Calculated properties

- rhombohedral RhTe6I3 in R-3c, substitutional Ni impurity at the Rh site, sublattice concentration 1/4: r2SCAN+rVV10 calculated widest gap near the Fermi level 0.582 eV, calculated gap between filled and empty levels 0.000 eV
- orthorhombic Ga7InP8 in Amm2, neutral In-on-Ga antisite defect (site 4 of 4), 32-atom simulation cell: DD-r2SCANH calculated widest gap near the Fermi level 2.211 eV, calculated gap between filled and empty levels 2.211 eV
- tetragonal MgKRbH4 in I4mm, neutral Rb-on-K antisite defect, 63-atom simulation cell: GAM calculated widest gap near the Fermi level 3.389 eV, calculated gap between filled and empty levels 3.389 eV
- rhombohedral Zn2Hg2Se3Te in R3m, substitutional S impurity at the Te site, sublattice concentration 1/4: HSEsol calculated widest gap near the Fermi level 0.237 eV, calculated gap between filled and empty levels 0.237 eV
- hexagonal KHBr2 in P63/mmc, neutral vacant Br site, 32-atom simulation cell: HISS calculated widest gap near the Fermi level 3.888 eV, calculated gap between filled and empty levels 3.888 eV, net spin moment of the cell 1 μB, largest spin moment on one atom 0.677 μB
- orthorhombic AlGa5P5Sb in Pmm2: DFT (r2SCAN) calculated widest gap near the Fermi level 1.096 eV, calculated gap between filled and empty levels 1.096 eV
- rock-salt gallium nitride in Fm-3m, substitutional Br impurity at the N site, sublattice concentration 1/27: hybrid DFT (HSE06) calculated widest gap near the Fermi level 1.284 eV; vs measured: undoped GaN (P63mc): band gap 3.3 eV (298 K)
- trigonal ZnCdMgSe3 in P3m1, neutral vacant Mg site, 54-atom simulation cell: DD-r2SCANH calculated widest gap near the Fermi level 1.655 eV, net spin moment of the cell 2 μB, largest spin moment on one atom 0.440 μB
- SrB6 in Pm-3m: hybrid DFT (HSE06) calculated widest gap near the Fermi level 0.404 eV, calculated gap between filled and empty levels 0.404 eV; vs measured: band gap 1.15 eV (cubic hexaboride, single crystal, ARPES)
- rhombohedral In2LaKCl6 in R3, substitutional Br impurity at the Cl site (site 2 of 2), sublattice concentration 1/18: hybrid DFT (HSE06) calculated widest gap near the Fermi level 4.256 eV, calculated gap between filled and empty levels 4.256 eV
- monoclinic Al5In2As6Sb in Cm, substitutional Sn impurity at the Al site (site 1 of 5), sublattice concentration 1/10: hybrid DFT (HSE06) calculated widest gap near the Fermi level 1.014 eV, calculated gap between filled and empty levels 0.000 eV
- rhombohedral Al6GaAs7 in R3, neutral vacant Al site (site 1 of 2), 56-atom simulation cell: hybrid DFT (HSE06) calculated widest gap near the Fermi level 1.105 eV, calculated gap between filled and empty levels 0.625 eV, net spin moment of the cell 3 μB, largest spin moment on one atom 0.340 μB
- layered perovskite potassium tetrafluorozincate, substitutional S impurity at the F site (6-fold site), sublattice concentration 1/20: hybrid DFT (HSE06) calculated widest gap near the Fermi level 3.329 eV, calculated gap between filled and empty levels 2.042 eV, net spin moment of the cell 1 μB, largest spin moment on one atom 0.625 μB
- monoclinic Al3Ga5P8 in Pm: DFT (LDA) calculated widest gap near the Fermi level 1.462 eV, calculated gap between filled and empty levels 1.462 eV
- In2Ga2Al3Sb7 in P1, neutral Ga-on-In antisite (site 1 of 2), 28-atom cell: AM05 calculated widest gap near the Fermi level 0.317 eV, calculated gap between filled and empty levels 0.317 eV
- two-layer pseudowollastonite (calcium metasilicate) in C2/c, substitutional Ag impurity at the Ca site (site 2 of 2), sublattice concentration 1/6: hybrid DFT (HSE06) calculated widest gap near the Fermi level 3.422 eV, calculated gap between filled and empty levels 2.374 eV, net spin moment of the cell 1 μB, largest spin moment on one atom 0.570 μB
- monoclinic ZnYGeN3 in Cc, substitutional In impurity at the Ge site, sublattice concentration 1/6: HSEsol calculated widest gap near the Fermi level 2.205 eV, calculated gap between filled and empty levels 0.865 eV, net spin moment of the cell 1 μB, largest spin moment on one atom 0.364 μB
- trigonal Zn5CdS4Te2 in P3m1, substitutional Bi impurity at the Te site (site 1 of 2), sublattice concentration 1/8: hybrid DFT (HSE06) calculated widest gap near the Fermi level 0.255 eV
- In2Al3N5 in R3m, Pb substituting for In (site 2 of 2), 1 in 6: hybrid DFT (HSE06) calculated widest gap near the Fermi level 1.311 eV, calculated gap between filled and empty levels 0.000 eV
- Pt4S3Se5, Bi substituting for Pt (site 4 of 4) in a sheet, 25% Bi: DFT (r2SCAN) (remark: doubtful) calculated widest gap near the Fermi level 0.553 eV
- SrSnP2O8 in P-3, neutral Cu interstitial, 36-atom cell: DFT (r2SCAN) calculated widest gap near the Fermi level 1.820 eV, calculated gap between filled and empty levels 0.000 eV; vs measured: undoped SrSnP2O8 (phase not stated): optical gap 3.76 eV (UV absorption edge, UV-Vis absorption)
- monoclinic Al8PAs5Sb2 in Cm: hybrid DFT (HSE06) calculated widest gap near the Fermi level 1.530 eV, calculated gap between filled and empty levels 1.530 eV
- cubic hafnium pyrovanadate in Pa-3: r2SCAN+D3(BJ)-ATM calculated widest gap near the Fermi level 3.060 eV, calculated gap between filled and empty levels 3.060 eV
- Zn8S3Se4Te in Pm, Br substituting for S (site 1 of 3), 1 in 6: hybrid DFT (HSE06) calculated widest gap near the Fermi level 1.815 eV, calculated gap between filled and empty levels 0.000 eV